Computed values

## CaMn2Ni (C2/m)
DFT (PBE) results
average volume per atom: 16.9 Å^3/atom

## TaWTe4 (P-6m2)
DFT (PBE) results
remark: doubtful: it includes the strain energy of another functional's geometry
ΔE_f: -0.19 eV atom⁻¹

## ordered Hf0.25Zr0.75O2 (Pmm2, No. 25), +1.6% (100) biaxial strain
DFT (PBE) results
average volume per atom: 11.7 Å^3/atom

## FeCoPt2 (I-4m2, No. 119), constrained to the FeCoNi2 lattice
DFT (PBE) results
average nearest-neighbor distance ⟨d_NN⟩: 2.491 Å
mean distance d_avg of the 12 nearest atoms from the Pt site: 2.503 Å

## WS2, freestanding sheet, +3% equibiaxial in-plane strain
DFT (PBE) results
energy difference ΔE with respect to the unstrained lattice: 21.94 meV per atom
mean in-plane stress (σ_xx + σ_yy)/2 (negative in compression): 3.675 N/m

## ZrNiSi2 (Pmn21, No. 31)
AM05 results
DOS near E_F (about ±0.2 eV): 0.287 states/eV per atom

## EuCr4Al8 (I4/mmm, No. 139)
PBE+U results
ΔE_f: -0.12 eV atom⁻¹

## ordered WSe0.5Te1.5 (P3m1, No. 156)
rVV10 results
lowest zone-center optical phonon frequency (negative if imaginary): 20.84 1/cm

## CaLuScTe2Se2 (P2/m, No. 10)
DFT (PBE) results
m_h* (harmonic average over directions): 0.266 mₑ

## Al3NP2 (P3m1, No. 156)
PBEsol+D3(BJ) results
calculated energy band gap: 0.00 eV

## HfWN2 (P-6m2), +1.5% biaxial strain in the (0001) plane
DFT (r2SCAN) results
out-of-plane strain ε_⊥ for the (0001) orientation: -1.261 %

## GeSi2N4 (Pm, No. 6), under 3 GPa
GFN1-xTB (tight binding) results
average volume per atom: 11.6 Å^3/atom

## AlTaO4 (Pbcn), -0.5% biaxial strain in the (010) plane
DFT (PBEsol) results
longest center-to-vertex distance in the Ta coordination polyhedron: 2.077 Å
out-of-plane strain ε_⊥ for the (010) orientation: 0.415 %

## ordered Ga0.5Al0.5As (Cm, No. 8)
revPBE+D3 results
m_h* (harmonic average over directions): 0.189 mₑ

## Al3As2Sb (I-4m2, No. 119)
PET-MAD-S 1.6 (machine-learned potential) results
elastic stiffness c44: 46.41 GPa
Poisson's ratio (Hill): 0.260
theoretical Vickers hardness (H_v, empirical model): 5.287 GPa
longitudinal sound speed in the polycrystalline material: 5.262 km s⁻¹
polycrystalline transverse sound velocity: 2.997 km s⁻¹
θ_D from elastic constants: 339.1 K

## As2Se3, sheet, +0.8% biaxial strain in its plane
DFT (r2SCAN) results
remark: doubtful: it relaxed to a cell whose proportions differ from the given one's by over 8%
energy difference ΔE with respect to the unstrained lattice: 0.585 meV per atom
mean in-plane stress (σ_xx + σ_yy)/2 (negative in compression): 0.240 N/m

## La4N2O3 (P-6m2, No. 187), under 3 GPa
DFT (PBE) results
lattice parameter a: 7.258 Å
length of lattice vector c: 3.533 Å
mass per unit volume: 6.508 g/cm3
average nearest-neighbor distance ⟨d_NN⟩: 2.431 Å
minimum first-shell distance around N: 2.690 Å
longest center-to-vertex distance in the N coordination polyhedron: 2.792 Å

## beta-MgCl2
PBE+D3(BJ) results
calculated lowest direct band-gap energy E_dir: 5.543 eV
measured: MgCl2 (R-3m): band gap = 9.2 eV

## MgCdTe2 (P-4m2)
DFT (PBE) results
mass per unit volume: 4.606 g/cm3
average nearest-neighbor distance ⟨d_NN⟩: 2.830 Å
lattice parameter a: 4.650 Å
length of lattice vector c: 6.536 Å
minimum Cd–neighbor distance d_min: 2.866 Å

## BaS (F-43m)
DFT (PBEsol) results
remark: without LO-TO splitting
highest optical phonon frequency at Γ: 194 1/cm
measured: BaS (Fm-3m): highest zone-centre phonon = 150 cm⁻¹ (infrared reflection TO mode)

## Zr2TiPtSi4 (Pm), -1% biaxial strain in the (001) plane
SCAN results
DOS near E_F (about ±0.2 eV): 0.434 states/eV per atom

## RbCoPBr (Cc, No. 9)
DFT (PBE) results
remark: doubtful: the gap is so narrow that the bands may be crossed or inverted
calculated energy band gap: 0.10 eV

## Ta5Ge3 (I4/mcm), -1% biaxial strain in the (001) plane
DFT (PBE) results
calculated energy band gap: 0.00 eV
measured: unstrained Ta5Ge3 (α, I4/mcm): band gap = 0 eV (metallic, no gap)

## Cu2O (Pn-3m), +1.6% biaxial strain in the (110) plane
PET-MAD-S 1.6 (machine-learned potential) results
average volume per atom: 12.8 Å^3/atom
measured: unstrained Cu2O (Pn-3m): volume = 12.96 Å³/atom (diffraction)

## LiGaSSe, freestanding sheet
DFT (LDA) results
remark: doubtful
E_vac − E_F: 6.06 eV

## ZrGeSi (C2/c, No. 15), -2.4% [001] uniaxial strain
DFT (PBE) results
DOS near E_F (about ±0.2 eV): 0.313 states/eV per atom

## ordered MgSn0.5Ge0.5O3 (R3, No. 146)
DFT (PBE) results
θ_D from elastic constants: 640.5 K

## YHg (Pm-3m)
PET-OMAD-S (machine-learned potential) results
average volume per atom: 24.6 Å^3/atom
measured: volume = 24.96 Å³/atom (diffraction)

## Ba2SrO3 (P-3m1, No. 164), under 3 GPa
HSE06@PBE results
calculated energy band gap: 3.86 eV

## HgZn5Se2Te4 (P3m1)
hybrid DFT (HSE06) results
calculated lowest direct band-gap energy E_dir: 1.239 eV

## CSi3 (P3m1, No. 156)
DFT (PBEsol) results
DOS near E_F (about ±0.2 eV): 0.242 states/eV per atom
Fermi-surface average of v_F: 5.572 10⁵ m/s

## NiPbS2 (P-3m1)
DFT (PBE) results
calculated energy band gap: 0.00 eV